Simulation summary

monoclinic TiZrMoSi₆ in P2 was studied in DFT (PBEsol), where its formation energy equals -0.62 eV per atom. Within hybrid DFT (HSE06), orthorhombic CdMg₃SeTe₃ in Amm2 is found to have a formation energy of -0.98 eV per atom. Sn5Ge3 in P1 was studied in MS-PBEl (remark: doubtful: it includes the strain energy of another functional's geometry), where its formation energy equals 0.14 eV per atom. Within DFT (r2SCAN), monoclinic La₃FeRu₂Co₆ in C2/m is found to have a formation energy of -0.01 eV per atom. NbTi3Si4 in Pmm2 was studied in DFT-LDA (remark: doubtful: it includes the strain energy of another functional's geometry), where its formation energy equals -0.52 eV per atom. tetragonal Zr₂TiGa in P4/mmm was studied in SevenNet-l3i5 (machine-learned potential), where its formation energy equals -0.32 eV per atom. Measurements on NiB (Cmcm) find a formation enthalpy of -46 kJ/mol (quoted from thermochemical reference data). CrB-type nickel monoboride was studied in DFT (r2SCAN), where its formation energy equals -0.25 eV per atom. Within DFT-LDA, cubic Ru₄NiPd₃P₄ in P4̄3m (remark: doubtful: it includes the strain energy of another functional's geometry) is found to have a formation energy of -0.51 eV per atom.